DFT results

GGA-PBE run on EuGd2Se4 in I-42d, tetragonal finished: maximum local moment m_max = 6.86 Bohr magnetons, magnetisation μ0M = 0.00 T, E(lowest non-FM order) − E(FM) = -19 meV per magnetic atom
r2SCAN+rVV10 run on GeNBr in C2 finished: formation enthalpy = -0.38 eV/atom
HSE run on BaPdO2 in Cmcm, orthorhombic finished: average volume per atom = 17.2 Å³/atom
r2SCAN+rVV10 run on Tl2PbHgSe4 in I-42m, tetragonal finished: bulk modulus K = 30 GPa
r²SCAN run on Sr6NiZn3 in C2/m finished: mass per unit volume = 3.68 g cm⁻³, energy of cohesion = 2.09 eV/atom, DOS(EF) = 0.77 per eV per atom
GGA-PBE run on CeTi3N5 in Cmcm, orthorhombic finished: modulus of rigidity = 141.1 GPa, E = 350 GPa
r²SCAN run on GdPdAs in P63mc (remark: the magnetic order is undecided) finished: magnetization M = 2.34 μB per atom
r2SCAN+rVV10 run on Al2Se2S in Imm2 finished: formation enthalpy = -1.06 eV/atom
HSE06+D3 run on zirconium silicon telluride in P4/nmm, tetragonal finished: calculated energy gap = 0.00 eV
r2SCAN+rVV10 run on NiCoTc2O6 in R-3, rhombohedral finished: mass per unit volume = 6.54 g cm⁻³, energy of cohesion = 5.51 eV/atom
HSE run on barium metaniobate in Pbam, orthorhombic finished: calculated energy gap = 4.08 eV; vs experiment: BaNb2O6 (C2221): band gap = 3.84 eV (powder, diffuse reflectance)
r2SCAN+U+rVV10 run on Ag2FeCl4 in I-42m, tetragonal finished: mass per unit volume = 3.88 g cm⁻³, ΔE vs. competing phases = 97 meV atom⁻¹